DFT results

Crystal & Space group & System & Theory & Electron band mass [mₑ] & lab value \\
\hline
zinc blende ZnSe & - & +2.25% (001) biaxial strain & mBJ & 0.19 & unstrained ZnSe (F-43m): electron mass = 0.13 m_e \\
ScYGaN3 & P3m1 & on the lattice of ScInGaN3 & LDA & 0.34 & - \\
cubic antiperovskite Ca₃NSb & - & ε = +1.6% along [001], all other strain components zero & GGA-PBEsol & 0.15 & - \\
zinc blende GaAs & - & under uniaxial strain of +3% in the [001] direction & GLLB-SC & 0.03 & unstrained GaAs (F-43m): electron mass = 0.07 m_e (band edge) \\